perovskite CaTiO3 (Pnma): theory against experiment

Longitudinal speed of sound: calculated: DFT (PBEsol) 8.98 km/s; rigid-ion Morse (force field) 8.911 km/s; r2SCAN meta-GGA 9.18 km/s; MACE-MPA-0+D3(BJ) (machine-learned potential) 8.95 km/s; HSE06 hybrid DFT 9.252 km/s | experiment: 8.84 km/s (perovskite, isotropic aggregate)
Electronic dielectric constant: calculated: HSE06, on the structure from r²SCAN+rVV10 5.01; DFT (PBEsol) 6.285; HSE06, on the structure from r²SCANh 5.04; r²SCAN, on the structure from r²SCAN 5.64; r²SCAN with independent particles and HSE06's gap 4.98; r2SCAN meta-GGA 5.64; PBE0 4.97; HSE06, on the structure from r²SCAN 5.05; r²SCAN shifted to the HSE06 gap 4.98; HSE06 hybrid DFT 5.01; r²SCANh 5.23 | experiment: 6 (from n squared); 6.3 (perovskite)
Volume: calculated: AFQMC on the volume (with the RPA's size correction) 11.12 Å³/atom; HSE06 hybrid DFT 11.07 Å³/atom; r2SCAN meta-GGA 11.14 Å³/atom; HSEsol 10.82 Å³/atom; PBE0 11.07 Å³/atom; BEEF-vdW 11.55 Å³/atom; DFT (PBEsol) 11.03 Å³/atom; DFT-LDA 10.73 Å³/atom; WC 11.1 Å³/atom; MACE-MPA-0 (machine-learned potential) 11.46 Å³/atom; SevenNet-l3i5 (machine-learned potential) 11.45 Å³/atom; r²SCAN+U+rVV10 11.09 Å³/atom; DFT (PBE) 11.39 Å³/atom; rigid-ion Morse (force field) 11.23 Å³/atom | experiment: 11.18 Å³/atom (diffraction)